CdCl2, two-dimensional structure, 2L, θ = 180°, Cl atop Cd / r2SCAN+D3(BJ) / binding energy of the two layers 0.183 J/m²
SrFeO2 (P4/mmm, tetragonal) / GGA-PBEsol / volume 12.9 Å³ per atom [expt.: volume 13.84 Å³/atom (diffraction)]
Heusler Co2MnTi (Fm-3m, cubic) / GGA-PBE / lattice constant a 5.839 Å / density 7.364 g/cm³ / mean distance to the nearest neighbour 2.528 Å / mean distance from Ti to its 8 nearest neighbours 2.528 Å
MoTe2, two-dimensional structure, bilayer, 0° twist, Te atop Te / HSE / calculated band gap 1.58 eV
PbSnSSe (Pmm2, orthorhombic) / MACE-MPA-0 (machine-learned potential) / volume 28.4 Å³ per atom
Ta4GeSi7 (Imm2) / MS2 (remark: doubtful: it includes the strain energy of another functional's geometry) / formation energy -0.27 eV per atom
SrPbPI, two-dimensional structure, 2L, θ = 180°, Pb atop P / rev-vdW-DF2 / binding energy of the two layers 0.259 J/m²
Ba2SnGeO6 (P4/mmm), 1 + 1 superlattice / GGA-PBE (remark: doubtful) / density of states within about 0.4 eV of the Fermi level 0.057 states/eV per atom
HfZrSnSiO8 (I-4m2, tetragonal), 1:1 superlattice / MACE-MPA-0 (machine-learned potential) / bulk modulus 195 GPa
Zn3SSe2 (I-4m2, tetragonal) / HSE06@PBE / calculated band gap 2.54 eV
LaYGe4 (P6/mmm, hexagonal), 2:2 superlattice / GGA-PBEsol / volume 22.1 Å³ per atom
SnGeSTe (Pmc21, orthorhombic) / r²SCAN / hole mass (harmonic mean over directions) 0.189 m_e
GeSb2Te4, two-dimensional structure, bilayer, 0° twist, Te atop Te / rev-vdW-DF2 (remark: doubtful) / work function 4.39 eV
Co2AgPd (P-6m2, hexagonal), 1:1 superlattice / GGA-PBEsol / volume 13.4 Å³ per atom
KCuCdS2 (I-4m2, tetragonal) / GGA-PBEsol / mean electron effective mass 0.20 electron masses
SiO2 (Fd-3m, cubic) / DFT-LDA / volume 16.9 Å³ per atom [expt.: volume 15.04 Å³/atom (diffraction)]